Simulation summary

With DFT (PBEsol), we obtain for orthorhombic CaLaGaSn (space group Amm2) an E_f of -0.68 eV per atom.
With SCAN, we obtain for Ti2VMoS8 (space group Pmm2) (remark: doubtful: it includes the strain energy of another functional's geometry) an E_f of -1.14 eV per atom.
With rVV10, we obtain for trigonal ScBi4Se7 (space group P-3m1) a density of states within about 0.4 eV of the Fermi energy of 0.542 states/eV per atom.
With HISS, we obtain for hexagonal YIn3C3 (space group P63/mmc) an average volume per atom of 15.9 Å^3/atom.
With PET-OMat-S (machine-learned potential), we obtain for Fe3Sn (space group Pm-3n) an average volume per atom of 14.0 Å^3/atom. When Fe3Sn (P63/mmc) is measured, the volume is 13.98 Å³/atom (diffraction).
Calculations on rhombohedral MgCdSSe (space group R3m) with DD-r²SCANH yield a calculated energy band gap of 2.89 eV.
With r²SCAN+D3(BJ), we obtain for orthorhombic Li3PSe4 (space group Pmn21) (ε_biax = -1.6% in the (010) plane) (remark: doubtful) a harmonic mean of the directional hole effective masses of 1.290 mₑ.
Calculations on CoNi5Ti (space group I4mm) with DFT (r2SCAN) yield a net spin moment of 0.79 μ_B/atom.
With hybrid DFT (HSE06), we obtain for PdAg2Te (space group Cmcm) (remark: doubtful: it includes the strain energy of another functional's geometry) an E_f of -0.24 eV per atom.
With HSE06+D3(BJ), we obtain for orthorhombic CI3F (space group Pnma) (at a pressure of 4.5 GPa) (remark: doubtful) a harmonic mean of the directional hole effective masses of 0.780 mₑ.
Calculations on trigonal TiSnTaSe6 (space group P3m1) with r²SCAN+rVV10 yield an average volume per atom of 23.5 Å^3/atom.
Calculations on orthorhombic InNi4 (space group Immm) (ferromagnetic order) with mBEEF (remark: doubtful: it includes the strain energy of another functional's geometry) yield an E_f of 0.02 eV per atom.
Calculations on monoclinic Mg2CdZnS4 (space group Cm) with DFT (r2SCAN) yield an effective mass of electrons of 0.22 mₑ.
Calculations on C4OS5 (space group Pc) (at 4 GPa) with rVV10 yield an effective mass of electrons of 1.58 mₑ.
Calculations on tetragonal Y2RePt3Si4 (space group P-4m2) (ε_biax = +1.5% in the (001) plane) with HISS yield a density of states within about 0.2 eV of the Fermi energy of 0.265 states/eV per atom, an energy relative to the unstrained structure of 6.628 meV atom⁻¹ and a ⟨σ∥⟩ (tension positive) of 4.186 GPa.
Calculations on tetragonal GdCoGe3 (space group I4mm) with PET-OMat-S (machine-learned potential) yield an average volume per atom of 18.1 Å^3/atom.
With r²SCAN+D3(BJ), we obtain for Sn3Si6C (space group Imm2) (remark: doubtful: it includes the strain energy of another functional's geometry) an E_f of 0.37 eV per atom.
Calculations on tetragonal Ni9ZnAs2 (space group P4/mmm) with DFT (PBEsol) yield a density of states within about 0.4 eV of the Fermi energy of 0.845 states/eV per atom, a G_VRH of 84.41 GPa, a Young's modulus E in the Hill approximation of 223.2 GPa, a single-crystal elastic constant C11 of 292.9 GPa, a single-crystal elastic constant C12 of 167.4 GPa and a single-crystal elastic constant C13 of 169.6 GPa.
With DFT (PBEsol), we obtain for tetragonal TlGaTe2 (space group I4/mcm) a single-crystal elastic constant C44 of 18.48 GPa, a Poisson's ratio from the Hill-averaged bulk and shear moduli of 0.259, a longitudinal sound velocity vl (polycrystalline) of 2.607 km/s, a transverse acoustic velocity vT in polycrystalline form of 1.486 km/s and an elastic-constant Debye temperature TD of 159.2 K. In the lab, it shows a Debye temperature of 155 K (TlSe type).
With HSE06@PBE, we obtain for trigonal K2GeF6 (under biaxial strain of +2.4% in the (0001) plane, other dimensions fixed) a calculated smallest direct gap of 8.323 eV.
Calculations on tetragonal FeAlPb (space group I4mm) with WC yield a density of states within about 0.2 eV of the Fermi energy of 1.037 states/eV per atom, a mean Fermi velocity ⟨vF⟩ of 2.582 10⁵ m/s, a spin polarization near EF of -45.28 % and a maximum atom-resolved spin moment of 1.652 Bohr magnetons.
Calculations on V2Mn4GeSi (space group I4mm) with DFT (r2SCAN) (remark: doubtful) yield a net spin moment of 0.25 μ_B/atom.
With vdW-DF-C09, we obtain for orthorhombic ScAl2Ga2N5 (space group Imm2) a calculated energy band gap of 2.55 eV.
Calculations on Bi2GaSbTe6 (space group Pm) (Pm order with 30% unlike pairs) with rVV10 yield a density of states within about 0.4 eV of the Fermi energy of 0.335 states/eV per atom.